First-principles data

tetragonal Co2IrZn (P4/mmm) by DFT (PBEsol) => elastic constant C12 201.3 GPa, elastic constant C13 184.3 GPa, elastic constant C33 260.1 GPa, elastic constant C44 96.51 GPa, largest spin moment on one atom 1.648 μB, Poisson's ratio (Hill average) 0.354
cubic VPd3 (Pm-3m) by DFT (PBEsol) => elastic constant C12 168.0 GPa, elastic constant C44 127.5 GPa, largest spin moment on one atom 1.314 μB, Poisson's ratio (Hill average) 0.300, longitudinal speed of sound in a polycrystal 5.618 km/s, transverse speed of sound in a polycrystal 3.005 km/s; vs measured: VPd3 (I4/mmm): longitudinal speed of sound 5.137 km/s (polycrystal, ultrasonic), transverse speed of sound 2.664 km/s (polycrystal, ultrasonic)
tetragonal TaPd2Ni (P4/mmm) by DFT (PBEsol) => elastic constant C12 218.7 GPa, elastic constant C13 183.6 GPa, elastic constant C33 329.9 GPa, elastic constant C44 13.11 GPa, largest spin moment on one atom 0.104 μB, Poisson's ratio (Hill average) 0.425
cubic Ru3Ga (Fm-3m) by DFT-LDA => elastic constant C12 277.8 GPa, elastic constant C44 116.2 GPa, largest spin moment on one atom 0.695 μB, Poisson's ratio (Hill average) 0.432
tetragonal Mn2FeGa (P4/mmm) by DFT (PBEsol) => elastic constant C12 92.27 GPa, elastic constant C13 174.8 GPa, elastic constant C33 206.1 GPa, elastic constant C44 174.0 GPa, largest spin moment on one atom 1.908 μB, Poisson's ratio (Hill average) 0.313
tetragonal RbVSe2 (I-4m2) by r2SCAN meta-GGA => elastic constant C12 14.34 GPa, elastic constant C13 22.97 GPa, elastic constant C33 48.99 GPa, elastic constant C44 17.01 GPa, largest spin moment on one atom 2.007 μB, Poisson's ratio (Hill average) 0.294
cubic FeGa (Pm-3m) by DFT (PBEsol) => elastic constant C12 167.5 GPa, elastic constant C44 137.3 GPa, largest spin moment on one atom 0.714 μB, Poisson's ratio (Hill average) 0.302, longitudinal speed of sound in a polycrystal 5.995 km/s, transverse speed of sound in a polycrystal 3.191 km/s
cubic Ti2CrFe (Fm-3m) by DFT (PBEsol) => elastic constant C12 110.2 GPa, elastic constant C44 55.82 GPa, largest spin moment on one atom 1.237 μB, Poisson's ratio (Hill average) 0.324, longitudinal speed of sound in a polycrystal 6.453 km/s, transverse speed of sound in a polycrystal 3.294 km/s